formula & symmetry & case & theory & remark & result & observed \\
\hline
tetragonal In1 K1 Se2 & I-42d & - & PBE+D3 & - & volume 32.2 Å³/atom & In1 K1 Se2 (C2/c): volume = 31.17 Å³/atom (diffraction) \\
trigonal Se1 Sn3 Te2 & P-3m1 & on the lattice of Pb3SeTe2 & r²SCAN & doubtful: so small a gap may close between the k-points & calculated band gap 0.08 eV & - \\
double perovskite MgPb2TeO6 & Fm-3m & +1.5% biaxial strain in the (001) plane, other dimensions held & PBEsol & - & lowest optical phonon at the zone centre (negative if imaginary) -124.6 cm⁻¹ & - \\
rhombohedral Mg3 S3 Se2 Zn2 & R3m & - & SevenNet-l3i5 (machine-learned potential) & - & shear modulus (Hill average) 18.43 GPa; Young's modulus (Hill average) 49.78 GPa; elastic constant C11 87.63 GPa; elastic constant C12 43.51 GPa; elastic constant C13 36.90 GPa; elastic constant C33 89.48 GPa & - \\
Pt4 Se10 Sn1 & - & two-dimensional crystal & PBE & - & electron affinity 4.34 eV & - \\
Eu2PdGa10 & I4/mmm & - & PBE+U & - & volume 20.5 Å³/atom & - \\
BiSe2 & Pa-3 & - & GFN1-xTB (tight binding) & - & energy relative to the C2/m structure 269.7 meV/atom & - \\
Ba2SrTi3O9 & Cmmm & at 5 GPa & r²SCAN & - & volume 12.2 Å³/atom & - \\
Pb2SnS2Se & Imm2 & - & PET-MAD-S 1.6 (machine-learned potential) & - & lowest optical phonon at the zone centre (negative if imaginary) -122.6 cm⁻¹ & - \\
chalcopyrite ZnGeAs2 & - & -1.5% biaxial strain in the (110) plane, other dimensions held & PBE+D3(BJ) & - & energy relative to the unstrained cell 5.182 meV/atom; mean in-plane stress, positive in tension -2.531 GPa & - \\
orthorhombic Nb1 O8 Ru1 Ta2 & Cmmm & - & PBEsol & - & density of states within about 0.4 eV of the Fermi level 0.230 states/eV per atom & - \\
monoclinic C1 Hf4 N3 & C2/m & C2/m order with 46% unlike pairs & PET-OMAD-S (machine-learned potential) & - & bulk modulus 258 GPa & - \\
cubic Hf3 Nb1 O8 & Pm-3m & at 4.5 GPa & PBE+SOC & - & calculated band gap 0.00 eV & - \\
Zn3SiS & P3m1 & - & r²SCAN & - & energy of formation -0.13 eV/atom & - \\
Ge4 S1 Se1 Te2 & - & two-dimensional crystal & rev-vdW-DF2 & doubtful & mean electron mass 0.19 m_e & - \\
cubic LaAlO3 & Pm-3m & -1.5% biaxial strain in the (110) plane & PET-OMat-S (machine-learned potential) & - & volume 10.8 Å³/atom & unstrained LaAlO3 (Pm-3m): volume = 11.08 Å³/atom (diffraction) \\
cubic CeO2 & - & +4.5% uniaxial strain along [111], other dimensions held & HSE06 & - & calculated band gap 3.27 eV & unstrained CeO2 (Fm-3m): band gap = 3.2 eV (approximate value) \\
CeNi2Ga2 & I4/mmm & - & PBEsol & doubtful & net moment 0.11 μB/atom & - \\
tetragonal Ge1 In2 S2 Te2 & I-4m2 & - & PET-OMat-S (machine-learned potential) & - & volume 26.6 Å³/atom & - \\
ScGa2AlN4 & P3m1 & +3.6% biaxial strain in the (0001) plane & PBE & - & mean electron mass 0.21 m_e & - \\
tetragonal Cl6 In1 Li1 Rb2 & P4/mmm & on the lattice of Cs2LiInCl6 & PBEsol & - & elastic constant C33 19.86 GPa; elastic constant C44 5.01 GPa & - \\
tetragonal Pb1 S1 Se1 Sn1 & P4/mmm & +1% uniaxial strain along [110] & LDA & - & lattice constant a 4.176 Å; lattice constant c 5.888 Å; density 7.067 g/cm³; mean distance to the nearest neighbour 2.937 Å; shortest distance from Pb to its first shell of neighbours 2.937 Å; longest distance from Pb to its first shell of neighbours 2.969 Å & - \\
orthorhombic In3 Na5 O4 & Cmmm & at 5 GPa & PBE & - & volume 16.0 Å³/atom & - \\
tetragonal Al1 As2 In2 P1 & I-4m2 & - & PBEsol & doubtful: it includes the strain energy of another functional's geometry & energy of formation -0.26 eV/atom & - \\
orthorhombic Ca1 O6 Sr1 Ti2 & Amm2 & - & PBEsol & - & hole mass (harmonic mean over directions) 1.227 m_e & - \\
monoclinic S8 Sn3 V1 & P2/m & -0.75% uniaxial strain along [100] & PBE+D3(BJ) & - & density of states within about 0.4 eV of the Fermi level 0.319 states/eV per atom; spin polarisation near the Fermi level 50.28 %; largest spin moment on one atom 0.767 μB; energy relative to the unstrained cell 0.441 meV/atom; uniaxial stress, positive in tension -0.891 GPa & - \\
As1 Bi1 Se2 Te1 & - & two-dimensional crystal & HSE06 & - & ionization energy 5.85 eV & - \\
CuAu-ordered InGaP2 & P-4m2 & - & LAK & - & calculated band gap 1.64 eV & InGaP2 (phase not stated): band gap = 1.83 eV (p-type layer in tandem cell) \\
Ge3N4 & P31c & - & PBEsol & - & volume 12.5 Å³/atom & - \\
cubic In1 O3 Sc1 & Pm-3m & - & PBE & - & density of states within about 0.2 eV of the Fermi level 0.532 states/eV per atom & - \\
CdHgSTe & P3m1 & - & PET-MAD-S 1.6 (machine-learned potential) & - & energy of formation -0.44 eV/atom & - \\
TiCo & Pm-3m & +1.5% biaxial strain in the (001) plane & MEAM (force field) & without LO-TO splitting & top optical phonon 302 cm-1 & - \\